Task: estimate the rev-vdW-DF2 result for W2SeTe3 [Pm] (-1.5% uniaxial strain along [010]).
Answer: volume 24.8 Å³/atom

Q: What does HSE06@PBE give for Zn2SeTe [No. 3]?
A: The calculated smallest direct gap is 1.284 eV.
Experimentally, ZnSe0.5Te0.5 (alloy, F-43m) has a band gap of 2.3 eV.

Task: estimate the PBE+U result for EuNi5P3 [No. 63].
Answer: volume 13.5 Å³/atom

Q: What does PBEsol give for HgZnSe2 [No. 186]?
A: The bulk modulus is 56 GPa.

Q: What does PBEsol give for AuTlSe2 [No. 119] (+1% biaxial strain in the (001) plane)?
A: The volume is 24.6 Å³/atom.

Q: What does PBEsol give for MnO [R-3m]?
A: The mean electron mass is 0.32 m_e.

Q: What does LDA give for matlockite-type BaFBr [No. 129]?
A: The calculated band gap is 4.57 eV.
Measurements on it find an optical gap of 7.6 eV (excitation spectrum threshold).

Task: estimate the PBEsol result for FePt4Co3 [No. 115] (-0.75% biaxial strain in the (001) plane).
Answer: density of states within about 0.2 eV of the Fermi level 1.094 states/eV per atom, spin polarisation near the Fermi level -48.09 %, largest spin moment on one atom 2.757 μB, energy relative to the unstrained cell 1.550 meV/atom and mean in-plane stress, positive in tension -2.708 GPa

Task: estimate the PET-OMAD-S (machine-learned potential) result for NaLiSc2Se4 [No. 123].
Answer: shear modulus (Hill average) 37.72 GPa, Young's modulus (Hill average) 93.90 GPa, elastic constant C11 122.1 GPa, elastic constant C12 21.47 GPa, elastic constant C13 22.71 GPa and elastic constant C33 182.3 GPa

Q: What does r²SCAN+rVV10 give for NbW3Se8 [Pmm2] (+3.6% uniaxial strain along [100])?
A: The calculated band gap is 0.00 eV.

Task: estimate the GFN1-xTB (tight binding) result for MnP-type NiSi [Pnma] (+1% biaxial strain in the (001) plane) (remark: doubtful: it relaxed to a cell whose proportions differ from the given one's by over 8%).
Answer: energy relative to the unstrained cell 0.752 meV/atom and mean in-plane stress, positive in tension 1.161 GPa

Task: estimate the GFN1-xTB (tight binding) result for NbWSe4 [No. 187] (-1.2% biaxial strain in the (0001) plane).
Answer: density of states within about 0.2 eV of the Fermi level 0.777 states/eV per atom, energy relative to the unstrained cell 2.421 meV/atom and mean in-plane stress, positive in tension -1.869 GPa

Q: What does r2SCAN give for NiAgCu [No. 156]?
A: The density of states within about 0.2 eV of the Fermi level is 0.557 states/eV per atom, the spin polarisation near the Fermi level is -38.51 % and the largest spin moment on one atom is 0.504 μB.

Task: estimate the SevenNet-l3i5 (machine-learned potential) result for SrAl2PbO6 [No. 123].
Answer: shear modulus (Hill average) 56.79 GPa, Young's modulus (Hill average) 152.4 GPa, elastic constant C11 217.3 GPa, elastic constant C12 139.9 GPa, elastic constant C13 124.4 GPa and elastic constant C33 234.3 GPa

Q: What does rev-vdW-DF2 give for PtSi4C4Sn [No. 160] (remark: doubtful: the gap is so narrow that the bands may be inverted)?
A: The hole mass (harmonic mean over directions) is 0.212 m_e.

Task: estimate the PBE result for Ba2TiPbO6 [No. 123].
Answer: volume 14.7 Å³/atom

Q: What does PBEsol give for ScI3O9 [P63]?
A: The static permittivity is 10.0.

Task: estimate the HSE06 result for w-BN [No. 186].
Answer: calculated smallest direct gap 10.05 eV
Measurements on BN (hexagonal (h-BN), P63/mmc) find a smallest direct gap of 6.4 eV (film, 300 K, photocurrent spectroscopy).

Q: What does MACE-MPA-0 (machine-learned potential) give for InSb [No. 59] (-0.5% biaxial strain in the (100) plane)?
A: The energy relative to the unstrained cell is 0.202 meV/atom and the mean in-plane stress, positive in tension is -0.232 GPa.

Q: What does r2SCAN give for ThOs2B2 [Fddd]?
A: The lattice constant a is 6.593 Å, the lattice constant b is 9.075 Å, the lattice constant c is 10.13 Å, the density is 13.89 g/cm³, the mean distance to the nearest neighbour is 2.251 Å and the shortest distance from B to its first shell of neighbours is 2.095 Å.

Q: What does r2SCAN give for AlSb [No. 216]?
A: The bulk modulus is 56 GPa.
As measured, it has a bulk modulus of 58 GPa (zincblende).

Task: estimate the r2SCAN result for Pb3SSe2 [C2/m] (+1.2% biaxial strain in the (001) plane).
Answer: volume 28.8 Å³/atom

Q: What does EAM (force field) give for MoSi2-type Au2Al [I4/mmm]?
A: The lowest optical phonon at the zone centre (negative if imaginary) is 95.28 cm⁻¹.

Task: estimate the r2SCAN result for HfPtSi [F-43m] (on the lattice of TiPtSi).
Answer: calculated smallest direct gap 2.531 eV

Task: estimate the LDA result for PbC [No. 187].
Answer: density of states within about 0.2 eV of the Fermi level 0.544 states/eV per atom, mean Fermi velocity 7.633 10⁵ m/s and energy relative to the R-3m structure 993.7 meV/atom

Q: What does PBE give for InScAl2O6 [P21/c] (+1% biaxial strain in the (001) plane)?
A: The lowest optical phonon at the zone centre (negative if imaginary) is -61.24 cm⁻¹.

Q: What does PBEsol give for FeGa2Te4 [P-42m] (+3% biaxial strain in the (001) plane) (remark: not the ground state)?
A: The strain normal to the (001) plane is -3.224 %.

Q: What does PBE give for NaLaHfTiO6 [No. 216]?
A: The volume is 12.8 Å³/atom.

Task: estimate the PBEsol result for SrFe2P4O14 [P-1] (+3% biaxial strain in the (001) plane, other dimensions held) (remark: not the ground state).
Answer: mean distance to the nearest neighbour 1.629 Å, shortest distance from Fe to its first shell of neighbours 1.963 Å and longest distance from Fe to its first shell of neighbours 2.179 Å

Q: What does PBE+D3(BJ) give for MgCdZnO3 [No. 156]?
A: The mean electron mass is 0.19 m_e.

Task: estimate the PET-OMat-S (machine-learned potential) result for Ni2Co5Pt3 [No. 156].
Answer: elastic constant C44 30.33 GPa, Poisson's ratio (Hill average) 0.359, longitudinal speed of sound in a polycrystal 4.751 km/s, transverse speed of sound in a polycrystal 2.231 km/s and elastic Debye temperature 320.9 K

Q: What does PBEsol give for Li8TiO6 [No. 148]?
A: The calculated smallest direct gap is 3.558 eV.